Measurements on AlCTa2 (P63/mmc) find a bulk modulus of 251 GPa (MAX phase). We ran LDA on AlCTa2 MAX phase (space group #194) and found that its bulk modulus K is 213 GPa.
Measurements on NaBr (Fm-3m) find a bulk modulus of 19 GPa (cubic, polycrystal, 293 K). When B1 sodium bromide is calculated with PBE+D3, the bulk modulus K is 23 GPa.
As measured, SrCO3 (Pnma) has a bulk modulus of 59 GPa (strontianite (aragonite type), single crystal, 298 K, adiabatic, from single-crystal stiffnesses, Brillouin spectroscopy). We ran r2SCANh, Reuss's bound, as under hydrostatic pressure on strontianite (strontium carbonate) (space group #62) and found that its bulk modulus K is 63 GPa.
In experiments on YS (Fm-3m), the bulk modulus is 96.9 GPa (single crystal, sound velocity at 30 MHz). We ran PBE+D3 on rock-salt yttrium monosulfide and found that its bulk modulus K is 102 GPa.
Experiment gives EuO (Fm-3m) a bulk modulus of 97 GPa (halite, isothermal). When rock-salt europium monoxide is calculated with AM05, the bulk modulus K is 108 GPa.
In the lab, Cd2SiO4 (Fddd) shows a bulk modulus of 119.5 GPa (by diffraction, on a single crystal). When thenardite-type cadmium orthosilicate is calculated with r2SCANh, Reuss's bound, as under hydrostatic pressure, the bulk modulus K is 126 GPa.
In the lab, IrAs3 (Im-3) shows a bulk modulus of 150 GPa (skutterudite). We ran rev-vdW-DF2 on IrAs3 (space group Im-3) and found that its bulk modulus K is 133 GPa.
We ran BEEF-vdW, Reuss's bound, as under hydrostatic pressure on alunite (Al3H6KO14S2) and found that its bulk modulus K is 40 GPa.
Experiment gives Hf3N4 (I-43d) a bulk modulus of 227 GPa (cubic (c-Hf3N4)). When cubic Hf3N4 (space group I-43d) is calculated with PBE, the bulk modulus K is 206 GPa.
Experiment gives Re (P63/mmc) a bulk modulus of 372 GPa (300 K). When hexagonal close-packed rhenium is calculated with r2SCANh, the bulk modulus K is 401 GPa.
Measurements on Eu (bcc, Im-3m) find a bulk modulus of 8.3 GPa (300 K). When Eu (europium) (space group #229) is calculated with HSE06+D3, the bulk modulus K is 14 GPa.
When Bi2S3 (Pnma) is measured, the bulk modulus is 36.6 GPa (pressure-volume equation of state). We ran revPBE+D3, under hydrostatic pressure on bismuthinite (bismuth(III) sulfide) and found that its bulk modulus K is 47 GPa.